At the PBE0 level, AlBNP (No. 187) shows a calculated band-gap energy of 1.9 eV. According to r2SCAN, Hf$_2$NbO$_6$ (No. 164) has a D$_{calc}$ of 9.574 g/cc, a mean distance to the closest neighbouring atom of 2.168 Å, a unit-cell parameter a of 3.536 Å, a cell length c of 8.743 Å and a ⟨d⟩ from the Nb site to its 8 NNs of 2.165 Å. According to PET-MAD-S 1.6 (machine-learned potential), Ge$_4$ScBi$_3$Te$_{10}$ (No. 6) has a formation energy per atom of -0.3 eV per atom. According to MACE-MPA-0 (machine-learned potential), Mn$_2$AlC$_2$ (No. 65) (remark: doubtful: it relaxed to a cell whose proportions differ from the given one's by over 8%) has a cell volume per atom of 9 A^3/atom. According to PBE, CuCo$_2$Ni (No. 139) has a cell volume per atom of 11 A^3/atom. At the PBE+D3(BJ) level, Sn$_2$SSe$_3$ (No. 6) (+0.8% uniaxial strain along [001]) shows a cell volume per atom of 25 A^3/atom. According to vdW-DF-C09, IrO2 (Pa-3) has a VRH shear modulus G of 149.7 GPa, a Young's modulus (Voigt–Reuss–Hill average) of 390.5 GPa, an elastic constant C$_{11}$ of 497.6 GPa, an elastic constant C$_{12}$ of 250.1 GPa, an elastic constant C$_{44}$ of 170.0 GPa and a polycrystalline Poisson's ratio ν (Hill average) of 0.304. According to r2SCAN, Mn$_3$Co$_3$AsSbP (No. 174) has a DOS at E$_F$ of 0.468 states/eV per atom, a spin polarization near the Fermi level of 16.03 % and a largest atomic spin magnetic moment of 3.436 μ_B. According to PBE+D3, ZnTe (P6222) has a calculated band-gap energy of 0.4 eV. In the lab, ZnTe (F-43m) shows a band gap of 2.3 eV (300 K). According to LDA, Ni$_2$CuSn (No. 38) (at 6 GPa) has a near-Fermi-level density of states (DOS, window half-width ≈ 0.2 eV) of 0.600 states/eV per atom. According to PET-OMat-S (machine-learned potential), Te$_2$MoO$_9$ (No. 123) has an elastic constant C$_{44}$ of 76.09 GPa. According to rev-vdW-DF2, TaNb2C3 (Immm) (-0.75% uniaxial strain along [001]) has a near-Fermi-level density of states (DOS, window half-width ≈ 0.2 eV) of 0.332 states/eV per atom, a strain energy per atom of 0.922 meV/atom and a uniaxial tensile stress (negative in compression) of -3.668 GPa. At the PET-OMat-S (machine-learned potential) level, Ga$_3$Al$_2$InN$_6$ (No. 157) (remark: without LO-TO splitting) shows a maximum zone-center phonon frequency (no LO-TO splitting) of 722 cm⁻¹. According to r2SCAN, gold has a cell volume per atom of 18 A^3/atom. Experimentally, it has a volume of 16.96 Å³/atom (diffraction). According to PBE, a 2D sheet of bismuth selenide has a calculated band-gap energy of 0.9 eV. According to PBE, marcasite-type ruthenium ditelluride (No. 58) has a unit-cell parameter a of 5.365 Å, a length of lattice vector b of 6.488 Å, a cell length c of 4.080 Å, a D$_{calc}$ of 8.331 g/cc, a mean distance to the closest neighbouring atom of 2.658 Å and a shortest Te–neighbor distance in the first coordination shell of 2.658 Å. As measured, RuTe2 (Pnnm) has a = 5.292, b = 6.404, c = 4.012 Å (on the paper's own axes). As measured, RuTe2 (pyrite, Pa-3) has a density of 9.066 g/cm³. At the r2SCAN level, MoReS4 (Pm) (+1% uniaxial strain along [100], other dimensions held) shows a calculated band-gap energy of 0.0 eV. According to PBE, a 2D sheet of Hf$_4$PtS$_8$TeSe has an ionization energy of 5.1 eV. According to r2SCAN, TaSi$_4$C$_5$ (No. 156) has a near-Fermi-level density of states (DOS, window half-width ≈ 0.2 eV) of 0.216 states/eV per atom. According to MACE-MPA-0 (machine-learned potential), InGaO$_3$ (No. 161) has a cell volume per atom of 11 A^3/atom. In experiments on InGaO3 (P63/mmc), the volume is 11.42 Å³/atom (diffraction). According to LDA, InGaN2 (P-6m2) has a near-Fermi-level density of states (DOS, window half-width ≈ 0.2 eV) of 0.033 states/eV per atom. According to r2SCAN+rVV10, Hf$_2$MoRu$_3$Si$_3$ (No. 38) has a calculated band-gap energy of 0.0 eV. At the r2SCAN level, Sc$_2$InGaSe$_6$ (No. 146) shows a cell volume per atom of 24 A^3/atom. At the CHGNet 0.3.0+D3(BJ) (machine-learned potential) level, LiC (Immm) (-1.2% biaxial strain in the (001) plane) shows a cell volume per atom of 12 A^3/atom. In experiments on unstrained LiC (Immm), the volume is 11.99 Å³/atom (diffraction). According to PBEsol, ZrVSe4 (Pc) has a cell volume per atom of 21 A^3/atom. At the PBE level, LuGa$_3$Te$_4$ (No. 97) shows a near-Fermi-level density of states (DOS, window half-width ≈ 0.2 eV) of 0.354 states/eV per atom. At the r2SCAN level, inverse spinel nickel cobaltite (No. 74) shows a net spin moment of 0.6 Bohr magnetons per atom. In the lab, NiCo2O4 (spinel, Fd-3m) shows a saturation moment per atom of 0.214 μB (0 K). According to HSE06, ε-tricobalt nitride has a net spin moment of 1.0 Bohr magnetons per atom. According to rev-vdW-DF2, InBNP (No. 156) has a formation energy per atom of 0.2 eV per atom. According to PBE, Mn$_2$CoNiSb$_2$ (No. 160) (-1.6% biaxial strain in the (11-20) plane) has a strain perpendicular to the (11$\bar{2}$0) plane of 1.369 %. At the MACE-MPA-0 (machine-learned potential) level, NaTiNBr (No. 160) (-1.5% biaxial strain in the (0001) plane) shows a strain energy per atom of 4.140 meV/atom and an average in-plane stress (σ$_{xx}$ + σ$_{yy}$)/2 (tensile > 0) of -2.733 GPa. According to r2SCAN, GeSi$_5$N$_8$ (No. 6) (+2% uniaxial strain along [010], other dimensions held) has a directional harmonic mean hole mass ⟨1/m$_h$*⟩⁻¹ of 1.031 m0, a strain energy per atom of 7.257 meV/atom and a uniaxial tensile stress (negative in compression) of 10.64 GPa.